Simulation summary

* m = 4 monophosphate tungsten bronze O8PW2: r²SCAN volume per atom 13.9 Å³/atom; vs observed: volume = 13.69 Å³/atom (diffraction)
* Be2Co7Tb3 in R-3m, No. 166: r2SCAN, harmonic r2SCAN maximum zone-center phonon frequency without the nonanalytic correction 509 cm^-1, most negative vibrational frequency with the r2SCAN meta-GGA (0 if all frequencies are real) -32 cm^-1, lowest Γ-point optical phonon frequency (r2SCAN, negative if imaginary) 47 cm^-1, maximum phonon frequency (r2SCAN) 509 cm^-1, lowest cell-doubling phonon frequency (r2SCAN, negative if imaginary) -32 cm^-1
* K2MgMo4O16Zr in C2/m, No. 12: r2SCAN+rVV10 volume per atom 16.8 Å³/atom
* BaPd3Sb in Imma: r²SCAN ΔH_f -0.70 eV per atom